Calculated properties

1. Ca2NH (space group #164): PET-OMAD-S (machine-learned potential) average volume per atom 15.7 A^3/atom [lab value: Ca2NH (Fd-3m): volume = 16.28 Å³/atom (293 K, diffraction)]
2. ordered Zn0.5Cd0.5Te (space group #6): SevenNet-0 (machine-learned potential) average volume per atom 32.8 A^3/atom
3. In3AlGaP3As2 (space group #8): PET-MAD-S 1.6 (machine-learned potential) average volume per atom 24.5 A^3/atom
4. chalcopyrite-type ZnSnP2: GGA-PBEsol average volume per atom 22.3 A^3/atom
5. Ni-Cu compound NiCu2 (space group #69): MACE-MPA-0 (machine-learned potential) average volume per atom 11.6 A^3/atom
6. ordered AgBr0.75Cl0.25 (space group #221): PET-OMAD-S (machine-learned potential) average volume per atom 22.2 A^3/atom
7. Al4P3As (space group R3m): GFN1-xTB (tight binding) average volume per atom 21.4 A^3/atom
8. Ga3P2As (space group #156): GGA-PBE average volume per atom 21.8 A^3/atom
9. Na2TaNbO6 (space group R3): GGA-PBE average volume per atom 13.3 A^3/atom
10. ZrTiSi2O8 (space group #143): PET-MAD-S 1.6+D3(BJ) (machine-learned potential) average volume per atom 19.2 A^3/atom
11. rhombohedral Bi (space group #166): MACE-MPA-0 (machine-learned potential) average volume per atom 37.0 A^3/atom [lab value: volume = 35.38 Å³/atom (diffraction)]
12. barium copper oxide BaCu2O2 (space group #141): r²SCAN average volume per atom 16.5 A^3/atom [lab value: volume = 16.48 Å³/atom (diffraction)]
13. ordered WS1.5Se0.5 (space group #10): rev-vdW-DF2 average volume per atom 18.6 A^3/atom
14. lithium scandium oxide LiScO2 (space group #92): rigid-ion Morse (force field) average volume per atom 13.5 A^3/atom
15. Ge (space group C2/m): MACE-MPA-0 (machine-learned potential) average volume per atom 24.7 A^3/atom [lab value: Ge (Fd-3m): volume = 22.64 Å³/atom (298 K, diffraction)]
16. baddeleyite (ZrO2): rigid-ion Morse (force field) average volume per atom 11.8 A^3/atom [lab value: volume = 11.72 Å³/atom (diffraction)]
17. sodium zinc mercury arsenide Na4ZnHg3As4 (space group #121): GGA-PBEsol average volume per atom 22.6 A^3/atom
18. ordered Ta0.5Nb1.5O5 (space group #8): DFT-LDA average volume per atom 13.5 A^3/atom
19. cadmium tin oxide CdSn3O4 (space group #38): DFT-LDA average volume per atom 16.4 A^3/atom
20. Mn-Co-Pt-Ni compound Mn2CoPtNi12 (space group #139): r²SCAN average volume per atom 11.3 A^3/atom
21. Fe4SbAs (space group P4mm): MACE-MPA-0 (machine-learned potential) average volume per atom 14.6 A^3/atom
22. LiCuS (space group P42/mmc): r²SCAN average volume per atom 14.3 A^3/atom
23. Ti-Nb compound TiNb (space group #65): GGA-PBE average volume per atom 17.5 A^3/atom
24. α-CsPbBr3: GGA-PBEsol average volume per atom 40.4 A^3/atom [lab value: volume = 40.45 Å³/atom (diffraction)]
25. Al2CTe (space group #160): GGA-PBEsol average volume per atom 19.0 A^3/atom
26. GaAl3PSbAs2 (space group Pm): PET-OMAD-S (machine-learned potential) average volume per atom 23.6 A^3/atom
27. barium strontium titanium oxide BaSrTi2O6 (space group #225): PBE+U average volume per atom 12.8 A^3/atom
28. In4As2PSb (space group #111): GGA-PBEsol average volume per atom 29.0 A^3/atom
29. YAl5N6 (space group P2/m): PET-MAD-S 1.6+D3(BJ) (machine-learned potential) average volume per atom 9.2 A^3/atom
30. α-CsCl: GGA-PBEsol average volume per atom 33.7 A^3/atom [lab value: volume = 35.04 Å³/atom (diffraction)]
31. CuPt-type In0.5Ga0.5As: GGA-PBEsol average volume per atom 25.5 A^3/atom
32. yttrium thorium nitride YThN2 (space group #123): r²SCAN average volume per atom 16.1 A^3/atom